Calculated properties

In experiments on CdO (Fm-3m), the density is 8.15 g/cm³ (293 K, crystalline). At the LDA level, CdO (F-43m) shows an a-axis length of 5.015 Å, a ρ of 6.764 g/cc, a mean nearest-neighbour (NN) spacing of 2.171 Å and a smallest interatomic separation of 2.171 Å. Experiment gives Sb2Se3 (Pnma) a density of 5.81 g/cm³ (300 K). Experiment gives Sb2Se3 (R-3m) a = 4.02 Å (film, 15 nm, RHEED). According to PBE+D3(BJ), rhombohedral antimony selenide (R-3m) has an a-axis length of 4.025 Å, a cell length c of 28.05 Å, a ρ of 6.084 g/cc, a mean nearest-neighbour (NN) spacing of 2.836 Å and a mean interlayer d-spacing of 9.348 Å. According to PBE, Ta2NbAsO10 (Amm2) has an a-axis length of 7.023 Å, a b-axis lattice constant of 7.034 Å, a cell length c of 9.276 Å, a ρ of 4.999 g/cc, a mean nearest-neighbour (NN) spacing of 1.822 Å and an average distance from Ta to its 5 nearest neighbors of 1.928 Å. According to LDA, O_F in CaFCl (P4/nmm) (12.5% O-doped, under +0.75% (001) epitaxial strain) has an a-axis length of 3.808 Å, a cell length c of 6.576 Å, a doped-site bond distance d_avg, averaged over the 4 nearest neighbours of 2.281 Å and a change in cell volume per atom of -0.191 %.